Within DFT (r2SCAN), CsCl-type TiRu is found to have a density of states within about 0.2 eV of the Fermi level of 0.226 states/eV per atom and a mean Fermi velocity of 7.437 10⁵ m/s. Within DFT (PBEsol), tetragonal Ru<sub>2</sub>Si<sub>3</sub> is found to have a lattice constant a of 5.551 Å, a lattice constant c of 8.845 Å, a density of 6.981 g/cm³, a mean distance to the nearest neighbour of 2.320 Å, a shortest distance from Ru to its first shell of neighbours of 2.297 Å and a longest distance from Ru to its first shell of neighbours of 2.998 Å. In experiments on it, a = 5.52 Å (tetragonal) and the density is 6.96 g/cm³ (tetragonal, 300 K). Ba2ZrSnO6 [P4/mmm] (+1.2% biaxial strain in the (110) plane) was studied in DFT (PBEsol), where its lattice constant a equals 5.873 Å, its lattice constant c equals 4.223 Å, its density equals 6.621 g/cm³, its mean distance to the nearest neighbour equals 2.248 Å, its shortest distance from Ba to its first shell of neighbours equals 2.936 Å and its longest distance from Ba to its first shell of neighbours equals 2.975 Å. Within PBE+D3(BJ), MgGePBi [R3m] (at 8 GPa) is found to have a mean Fermi velocity of 9.248 10⁵ m/s. TaMoCSi [R3m] ((0001) plane strained biaxially by +1.6%, remaining dimensions unchanged) was studied in MS2, where its density of states within about 0.2 eV of the Fermi level equals 0.782 states/eV per atom and its mean Fermi velocity equals 3.732 10⁵ m/s. TaCrAlC [P-3m1] (at 20 GPa) was studied in AM05, where its density of states within about 0.2 eV of the Fermi level equals 0.374 states/eV per atom. ordered Sn<sub>0.25</sub>Ge<sub>0.75</sub>O<sub>2</sub> [C2/m] (uniaxially strained by +0.5% along [001]) was studied in PET-OMat-S+D3(BJ) (machine-learned potential), where its energy relative to the unstrained cell equals 0.156 meV/atom and its uniaxial stress, positive in tension equals 0.981 GPa. Within DFT (PBE), BaPd<sub>2</sub>SbBi [Pmm2] (+1.2% isotropic strain within the (001) plane) is found to have a density of states within about 0.2 eV of the Fermi level of 0.562 states/eV per atom, an energy relative to the unstrained cell of 1.961 meV/atom and a mean in-plane stress, positive in tension of 0.928 GPa. Within DFT-LDA, MgZrRuAl [F-43m] is found to have a density of states within about 0.2 eV of the Fermi level of 0.737 states/eV per atom and a mean Fermi velocity of 3.441 10⁵ m/s. AlB2-type HfB<sub>2</sub> (at 12 GPa) was studied in MS2, where its density of states within about 0.2 eV of the Fermi level equals 0.093 states/eV per atom. C15 KBi<sub>2</sub> was studied in DFT (PBEsol) (remark: doubtful), where its density of states within about 0.2 eV of the Fermi level equals 0.627 states/eV per atom. Within DFT (PBEsol), BaSrTi<sub>2</sub>O<sub>6</sub> [Pm] (+2.4% isotropic strain within the (001) plane) (remark: doubtful) is found to have a hole mass (harmonic mean over directions) of 1.254 m_e. pyrochlore Y<sub>2</sub>Hf<sub>2</sub>O<sub>7</sub> [Fd-3m] was studied in GLLB-SC, where its calculated band gap equals 6.24 eV. Within HSE06@PBE, ordered Ga<sub>0.25</sub>Al<sub>0.75</sub>N [P-43m] ((001) plane strained biaxially by +1.6%, remaining dimensions unchanged) is found to have a calculated smallest direct gap of 4.498 eV. In the lab, Ga0.25Al0.75N (alloy, wurtzite, P63mc) shows a band gap of 5.25 eV (film, 300 K, deep-UV photoluminescence). Within SCAN, NiFe [R-3m] is found to have a density of states within about 0.2 eV of the Fermi level of 0.812 states/eV per atom, a mean Fermi velocity of 3.959 10⁵ m/s, a spin polarisation near the Fermi level of -67.73 % and a largest spin moment on one atom of 2.796 μB. As measured, Fe0.5Ni0.5 (alloy, Fm-3m) has an ordered moment of 2.6 μB (for Fe, neutron diffraction and magnetometry). Within DFT (r2SCAN), Lu<sub>2</sub>Pd<sub>2</sub>Pb [P4/mbm] is found to have a lattice constant a of 7.716 Å, a lattice constant c of 3.595 Å, a density of 11.95 g/cm³ and a mean distance to the nearest neighbour of 2.855 Å. As measured, it has a = 7.693, c = 3.56 Å (diffraction). Within revPBE, CaPd<sub>2</sub>Ge<sub>2</sub> [I4/mmm] is found to have a density of states within about 0.2 eV of the Fermi level of 0.511 states/eV per atom. AuCuMn2Sb2 [Cm] was studied in MACE-MPA-0 (machine-learned potential), where its energy of formation equals 0.03 eV per atom. Within DFT (PBEsol), vacancy-ordered double perovskite Cs<sub>2</sub>PtI<sub>6</sub> (+1.6% isotropic strain within the (111) plane) is found to have a calculated smallest direct gap of 0.465 eV. As measured, unstrained Cs2PtI6 (Fm-3m) has a band gap of 1.3 eV (powder, experimental gap). ordered Hg<sub>0.5</sub>Mg<sub>0.5</sub>Se [P3m1] was studied in DFT (r2SCAN), where its lowest optical phonon at the zone centre (negative if imaginary) equals 34.02 cm⁻¹. Within DFT (PBE), CaSrMn<sub>2</sub>O<sub>6</sub> [P4/mmm] (remark: not the ground state) is found to have a density of 5.021 g/cm³, a mean distance to the nearest neighbour of 2.052 Å, a lattice constant a of 3.808 Å, a lattice constant c of 7.606 Å and a mean distance from the Mn site to its 6 nearest neighbours of 1.904 Å. Within DFT (PBEsol), TaNbSe<sub>5</sub> [I4mm] (at 2 GPa) is found to have a change in volume of -4.567 %. Within DFT (PBEsol), Sn3Si [P3m1] (-0.75% uniaxial strain along [0001]) is found to have a density of states within about 0.2 eV of the Fermi level of 0.094 states/eV per atom, an energy relative to the unstrained cell of 0.523 meV/atom and a uniaxial stress, positive in tension of -0.746 GPa. Within revPBE+D3(BJ), AlN [P6<sub>3</sub>/mmc] (remark: doubtful: it includes the strain energy of another functional's geometry) is found to have an energy of formation of -1.29 eV per atom. Experiment gives AlN (hexagonal, P63mc) a formation enthalpy of -318.6 kJ/mol. Within DFT (PBE), InGa<sub>5</sub>PAs<sub>5</sub> [Cm] (-1.5% isotropic strain within the (010) plane) is found to have a lattice constant a of 14.95 Å, a lattice constant b of 4.109 Å, a lattice constant c of 9.600 Å, a density of 5.088 g/cm³, a mean distance to the nearest neighbour of 2.450 Å and a shortest distance from P to its first shell of neighbours of 2.379 Å. Within rSCAN, Sr<sub>2</sub>ZrTiO<sub>6</sub> [Pmm2] (remark: doubtful) is found to have a hole mass (harmonic mean over directions) of 1.374 m_e. Within DFT (r2SCAN), Li<sub>2</sub>CdPb [Fm-3m] (remark: without LO-TO splitting) is found to have a top optical phonon of 284 cm⁻¹. PtGe<sub>3</sub>SSe<sub>3</sub> [R3m] was studied in SevenNet-0 (machine-learned potential) (remark: doubtful: it relaxed to a cell whose proportions differ from the given one's by over 8%), where its lowest optical phonon at the zone centre (negative if imaginary) equals -44.39 cm⁻¹. Sr2ZrPbO6 [P4/mmm] (on the lattice of Ba2ZrPbO6) was studied in DFT (PBE) (remark: doubtful), where its calculated band gap equals 1.28 eV. Within DFT (r2SCAN), TiWC [P3m1] is found to have a volume of 12.5 Å³ per atom. Within PW91, Rb<sub>2</sub>WCl<sub>6</sub> [Fm-3m] (cell parameters taken from Cs<sub>2</sub>WCl<sub>6</sub>) is found to have a density of states within about 0.2 eV of the Fermi level of 1.452 states/eV per atom. Ga<sub>3</sub>AlP<sub>2</sub>As<sub>2</sub> [Cm] (uniaxial strain ∥ [001]: +1.5%, transverse dimensions constant) was studied in DFT (PBE) (remark: without LO-TO splitting), where its top optical phonon equals 410 cm⁻¹.